{"compound": "InGaS₂Te", "space_group": "Cc, #9", "method": "r²SCAN", "density ρ [g/cm^3]": 4.290, "mean distance to the closest neighbouring atom [angstrom]": 2.400, "cell length a [angstrom]": 10.53, "cell parameter along the b axis [angstrom]": 10.43, "lattice parameter c [angstrom]": 7.229, "conventional unit cell angle β [degrees]": 132.8}
{"compound": "GaB₃N₂Sb₂", "space_group": "Imm2, #44", "method": "vdW-DF-cx", "remark": "doubtful: it includes the strain energy of another functional's geometry", "ΔHf [eV per atom]": 0.4}
{"compound": "AgAlSiSe₄", "space_group": "I-4, #82", "system": "-1% axial strain in the [001] direction", "method": "SCAN", "calculated Eg [eV]": 2.2}
{"compound": "zincblende zinc monoselenide", "space_group": "F-43m, #216", "system": "-1.5% axial strain in the [001] direction", "method": "DFT-LDA", "remark": "without LO-TO splitting", "ω_max(Γ) [1/cm]": 221, "measured": "unstrained ZnSe (zinc blende, F-43m): highest zone-centre phonon 205 cm⁻¹ (powder, 300 K, Raman scattering)"}
{"compound": "AgAlSnS4", "space_group": "I-4", "method": "DFT-LDA", "calculated Eg^dir [eV]": 1.661}
{"compound": "orthorhombic lanthanum scandium oxide", "space_group": "Pnma, #62", "system": "+0.8% equibiaxial strain in (001)", "method": "GW (G0W0 from HSE06)", "calculated Eg [eV]": 6.8, "measured": "unstrained LaScO3 (Pnma): band gap 6.0 eV (onset of optical conductivity)"}
{"compound": "ScTiCo₄", "space_group": "F-43m, #216", "method": "SCAN+rVV10", "density of states within about 0.2 eV of the Fermi energy [states/eV per atom]": 1.030}
{"compound": "TiCoPtGa", "space_group": "I-4m2, #119", "method": "GGA-PBEsol", "C13 [GPa]": 166.8, "C33 [GPa]": 322.1, "C44 [GPa]": 83.29, "Poisson's ratio νH in the Hill approximation": 0.343}
{"compound": "Ba₂AuN", "space_group": "R3m, #160", "method": "HSE", "mean distance to the closest neighbouring atom [angstrom]": 2.934, "cell length a [angstrom]": 4.047, "lattice parameter c [angstrom]": 24.06, "mean distance between the barium site and the 3 closest atoms [angstrom]": 2.765}
{"compound": "PbSnSeTe", "space_group": "Pmm2, #25", "method": "PET-OMat-S (machine-learned potential)", "ΔHf [eV per atom]": -0.4}
{"compound": "lithium hexafluoroplumbate(IV) (Li₂PbF₆)", "space_group": "P-31m, #162", "method": "TM", "ΔHf [eV per atom]": -2.5}
{"compound": "dibarium silicate (Ba₂SiO₄)", "space_group": "Fddd, #70", "system": "same cell size and shape as Sr₂SiO₄", "method": "HSE06+BSE", "refractive index at λ = 589 nm from the Bethe–Salpeter equation": 1.865, "measured": "unstrained Ba2SiO4 (Pnma): refractive index 1.81 (at 589 nm, least principal value, immersion)"}